PBEsol gives Mg2CdZnS4 (space group Pm) a directional harmonic mean hole mass ⟨1/mh*⟩⁻¹ of 0.650 m_e, an isotropic shear modulus μ (Hill approximation) of 20.04 GPa, an E_VRH of 54.34 GPa, a max. Γ phonon freq. (computed cell) of 356.0 cm⁻¹, a Hill-averaged Poisson ratio of 0.355 and a speed of sound (longitudinal, polycrystalline) of 5.197 km/s. PBEsol predicts that monoclinic WZrO4 (space group Pc, No. 7) has a cell volume per atom of 10.9 Å3/atom. PBE predicts that the (010) surface of Pd4Ni2Si3 (space group Amm2) (21.2 Å film) (remark: doubtful: it includes the strain energy of another functional's geometry) has a surface energy of 1.84 J m-2. PBE gives the (010) face of monoclinic zirconium disulfide (space group P21/c, No. 14) (12.7 Å film) an electron affinity (EA) of 3.36 eV. LDA predicts that monoclinic Pb2SSe (space group C2/m, No. 12) has a compression modulus of 62 GPa. AM05 predicts that a (100) film of VO2 (about 9 Å thick) has a work function Φ of 5.61 eV. rev-vdW-DF2 predicts that orthorhombic SnNiO2Cl2 (space group Pmm2, No. 25) has a cell volume per atom of 17.2 Å3/atom. PBEsol gives Cl on the O site (site 2 of 4) in tetragonal NbTa2K3O9 (space group P4/mmm, No. 123) (1 in 36) a lattice parameter along the a axis of 3.978 angstrom, a length of lattice vector c of 12.24 angstrom, an average distance from the dopant site to its 2 nearest neighbors of 2.400 angstrom and a relative change in mean atomic volume of 1.905 %. r2SCAN predicts that the (001) face of karrooite (magnesium dititanate) (space group Cmcm, No. 63) (5.0 Å film) has an ionization energy of 6.23 eV. PBEsol gives monoclinic Ru5Nb4Ta (space group C2/m, No. 12) a lowest q = 0 optical phonon frequency ν_opt (minus sign if imaginary) of 63.12 cm⁻¹. AM05 gives a (11-20)-oriented film of ZrHf (about 10 Å thick, with Li for the outermost Hf) an electronic density of states near the Fermi level (within about 0.2 eV) of 1.122 states/eV per atom. PBE+D3(BJ) gives VSnS4 (space group P2/m) (remark: without LO-TO splitting) a highest phonon wavenumber at q = 0 (without LO–TO splitting) of 334 cm⁻¹. PBE predicts that V2NbBC2 (space group P3m1) has a cell volume per atom of 10.1 Å3/atom. PBE gives the (11-20) surface of wurtzite CuCl (space group P63mc) (7.7 Å film) a calculated smallest valence-to-conduction band gap at the same k-point of 1.442 eV. Experimentally, bulk CuCl (zincblende, F-43m) has a band gap of 3.4 eV. PET-OMat-S (machine-learned potential) predicts that the (10-10) face of trigonal FeTiS2 (space group P-3m1, No. 164) (11.6 Å film) has a surface energy of 0.48 J m-2. PET-OMat-S (machine-learned potential) predicts that In2Ga3As5 (space group C2) (remark: without LO-TO splitting) has a highest phonon wavenumber at q = 0 (without LO–TO splitting) of 241 cm⁻¹. Measurements on In0.4Ga0.6As (alloy, F-43m) find a highest zone-centre phonon of 260 cm⁻¹ (far-infrared reflectivity). PBE+D3(BJ) gives triclinic Li4H4SeSO10 (space group P1, No. 1) a heat of formation of -1.55 eV per atom. PET-MAD-S 1.6 (machine-learned potential) gives the (010) face of orthorhombic TiZrHfN3 (space group Imm2, No. 44) (4.5 Å film) a surface energy of 1.51 J m-2. vdW-DF gives a 2D sheet of orthorhombic tantalum nickel selenide (1 layer) a work function Φ of 5.05 eV. PET-MAD-S 1.6+D3(BJ) (machine-learned potential) predicts that trigonal AlGa2InSb4 (space group P3m1, No. 156) (remark: without LO-TO splitting) has a highest phonon wavenumber at q = 0 (without LO–TO splitting) of 322 cm⁻¹. AM05 gives the (10-10) face of L11 CuNi (space group R-3m, No. 166) (3.6 Å film) (remark: doubtful: it includes the strain energy of another functional's geometry) a surface energy of 2.66 J m-2. PBE predicts that the (010) face of orthorhombic Pt2GeSi (space group Pmc21, No. 26) (6.1 Å film) has a surface energy of 1.57 J m-2. rev-vdW-DF2 predicts that triclinic SnZnCu2SeS3 (space group P1, No. 1) has a cell volume per atom of 21.3 Å3/atom. r²SCAN+D4 gives a (111) film of Al (about 12 Å thick) a work function Φ of 4.12 eV. PET-OMat-S (machine-learned potential) predicts that orthorhombic TiZrSi2 (space group Pmc21, No. 26) has a cell volume per atom of 16.5 Å3/atom. rev-vdW-DF2 predicts that a neutral Zn vacancy (3-fold site) in Zn3GeO4 (space group R3m) (32-atom cell, from the pure elements) has a formation energy E_f of 0.77 eV. PBEsol gives the (100) face of tetragonal Al4GaP5 (space group I-4, No. 82) (17.3 Å film) a calculated smallest valence-to-conduction band gap at the same k-point of 1.109 eV. PBE predicts that monoclinic HgCd3Sb4S8Cl4 (space group Pm, No. 6) has an electron band mass of 0.46 m_e. PBE predicts that neutral interstitial C in tetragonal TiLiO2 (space group I41/amd, No. 141) (32-atom cell) has a greatest distance moved by any host atom of 0.892 angstrom. r2SCAN predicts that C on the N site (next to 1 Hf, 2 Ti and 3 Zr) in monoclinic Ti2Zr4HfN7 (space group Cm, No. 8) (14.3% C) has an electronic density of states near the Fermi level (within about 0.4 eV) of 0.338 states/eV per atom. PBEsol predicts that hexagonal Sc5Lu3Te (space group P-62m, No. 189) has a calculated band-gap energy of 0.00 eV. revPBE gives a (100)-oriented film of germanium telluride (about 12 Å thick, with Pb for the outermost Ge) a work function Φ of 5.28 eV.